Calculated properties

DFT-r2SCAN predicts that Mg3Fe12Ni8B6 (Fm-3m) has a volume of 10.6 Å³ per atom.
r2SCAN+rVV10 gives orthorhombic NiRh$_{4}$Bi$_{5}$ (Cmcm) a volume of 19.6 Å³ per atom.
DFT-r2SCAN predicts that K2Co2O3 (C2/m) has a volume of 17.2 Å³ per atom.
r2SCAN+rVV10 predicts that trigonal Fe$_{2}$NbSb (P3m1) has a volume of 15.6 Å³ per atom.
DFT-r2SCAN predicts that monoclinic Y$_{4}$MnN$_{5}$ (C2/m) has a volume of 13.5 Å³ per atom.
DFT-r2SCAN predicts that rhombohedral Li$_{2}$BiIO$_{6}$ (R-3) has a volume of 12.1 Å³ per atom.
r2SCAN+rVV10 gives Co5SiP2 (I-4m2) a volume of 12.4 Å³ per atom.
DFT-r2SCAN gives CaMg2Te3 (Imm2) (no spin) a volume of 34.3 Å³ per atom.
r2SCAN+rVV10 gives trigonal Ta$_{3}$Al$_{3}$Bi$_{4}$ (P3m1) a volume of 23.3 Å³ per atom.
r2SCAN+rVV10 predicts that rhombohedral Ag$_{2}$CoGe$_{2}$Te$_{5}$ (R-3m) has a volume of 25.1 Å³ per atom.
When TmFeO3 (Pnma) is measured, the volume is 11.10 Å³/atom (diffraction). r2SCAN+U predicts that orthorhombic perovskite TmFeO$_{3}$ has a volume of 11.0 Å³ per atom.
r2SCAN+rVV10 gives monoclinic MoCoPd$_{3}$P$_{5}$ (P2) a volume of 14.9 Å³ per atom.
r2SCAN+rVV10 predicts that monoclinic Fe$_{3}$Ni$_{3}$Sb$_{4}$ (Pm) has a volume of 16.4 Å³ per atom.
r2SCAN+rVV10 predicts that monoclinic Mg$_{2}$(SO$_{4}$)S (P2$_{1}$/c) has a volume of 13.7 Å³ per atom.
r2SCAN+rVV10 predicts that FrAcPo2 (R-3m) has a volume of 49.2 Å³ per atom.
DFT-r2SCAN predicts that monoclinic Y$_{2}$MgAl$_{4}$TiO$_{12}$ (Pm) has a volume of 9.6 Å³ per atom.
DFT-r2SCAN predicts that monoclinic K$_{4}$FeTe$_{3}$ (C2/m) has a volume of 39.5 Å³ per atom.
DFT-r2SCAN gives monoclinic Pd$_{3}$C$_{2}$ (C2/m) a volume of 12.9 Å³ per atom.
DFT-r2SCAN predicts that monoclinic Li$_{2}$Cu$_{2}$O$_{3}$ (P2$_{1}$/m) has a volume of 9.9 Å³ per atom.
DFT-r2SCAN gives triclinic HfMo$_{2}$O$_{5}$ (P-1) a volume of 11.8 Å³ per atom.
DFT-r2SCAN predicts that trigonal SrCa$_{2}$In$_{2}$N$_{4}$ (P-3m1) has a volume of 17.2 Å³ per atom.
DFT-r2SCAN predicts that monoclinic VMo$_{2}$N$_{3}$ (P2$_{1}$/m) (NSP calculation) has a volume of 9.5 Å³ per atom.
r2SCAN+rVV10 gives monoclinic InSi$_{2}$Sb (P2$_{1}$) a volume of 27.7 Å³ per atom.
DFT-r2SCAN predicts that rhombohedral CoNi$_{4}$GaTe$_{2}$ (R-3m) has a volume of 15.2 Å³ per atom.